At the r²SCAN+U level, Li3Ni2RuO6 [#5] shows a largest atomic moment of 1.70 μB, a magnetisation of 0.00 T and a lead of parallel spins over the best other order of -4.2 meV per magnetic atom. According to r²SCAN+rVV10, Na6BiSb [P4/nmm] has a bulk modulus of 23 GPa. According to r²SCAN+rVV10, WTeSe [#6] has an energy of formation of -0.32 eV/atom. At the r²SCAN+rVV10 with independent particles and HSE06's gap, where absorption reaches 1 per μm level, tetragonal CsPb2Br5 [#140] (gap: HSE06, wavelength: 589, thickness: 500) (remark: by direct transitions alone, 0.32 eV above the indirect gap) shows a photon energy at which absorption reaches 1 per μm of 4.19 eV. Measurements on CoPt (P4/mmm) find a formation enthalpy of -25 kJ/mol (thermochemical compilation). At the PBE level, CoPt [#62] shows an energy of formation of -0.07 eV/atom. At the r²SCAN+rVV10 level, Tl2CuRhBr6 [#225] shows a net moment of 0.00 μB/atom. According to r²SCAN+rVV10, K2NiO3 [#71] has an energy of formation of -1.20 eV/atom. At the r2SCAN level, La2O2Te [#164] shows an energy of formation of -3.19 eV/atom. At the HSE06 level, Sr2Lu4ZnO9 [#12] shows a calculated least direct gap of 5.07 eV. According to r2SCAN, TiMnAl [Imma] has an energy of formation of -0.32 eV/atom. In the lab, Zr3Au (Pm-3n) shows a band gap of 0 eV (a metal, no gap). According to r2SCAN, A15 Zr3Au [Pm-3n] has a calculated band gap of 0.00 eV. Experimentally, UB4 (tetragonal, P4/mbm) has a density of 9.32 g/cm³ and a cohesive energy of 6.36 eV per atom (atomization energy from thermochemical data at 298 K). According to PBE, UB4 [#47] has a density of 9.16 g/cm³, an energy above competing phases of 180 meV/atom, a cohesive energy of 6.58 eV/atom and a states at Fermi level of 0.95 per eV per atom. At the r2SCAN level, CaCo2Ge2 [#139] shows a bulk modulus of 105 GPa. At the HSE06 level, ZrGeF6 [#225] shows a calculated least direct gap of 6.02 eV and a density of 2.98 g/cm³. At the r2SCAN level, NaVI3 [#148] shows a volume of 33.9 Å³/atom. At the r2SCAN level, cubic CaHfF6 shows a net moment of 0.00 μB/atom. According to r2SCAN, CuGaI4 [#82] has a net moment of 0.00 μB/atom. According to optB86b-vdW, Cs2PdBr6 [#139] (remark: the crystal is unstable) has an energy to give off solid Br of 0.23 eV per Br atom. At the r²SCAN+rVV10 level, NbI4F [I4/m] shows a net moment of 0.00 μB/atom. At the the free ion's multiplets level, CaEu2H6 [#189] shows a free f ion's effective moment at 300 K of 7.9 μB. According to r²SCAN+rVV10, Ca2ZnMn3N4 [#156] has a density of 4.89 g/cm³, a cohesive energy of 4.29 eV/atom and a states at Fermi level of 0.005 per eV per atom. In the lab, Co3O4 (spinel) shows an ordered moment of 3.26 μB (for Co, 4.2 K, tetrahedral Co2+ site). According to r²SCAN+U, Co3O4 [#82] has a largest atomic moment of 2.75 μB, a magnetisation of 0.38 T and a lead of parallel spins over the best other order of -177 meV per magnetic atom. According to HSE06, ordered ZrI0.5Br1.5 [#11] has a calculated least direct gap of 0.86 eV. According to HSE06, Hg3BeTe4 [#215] has a volume of 31.6 Å³/atom.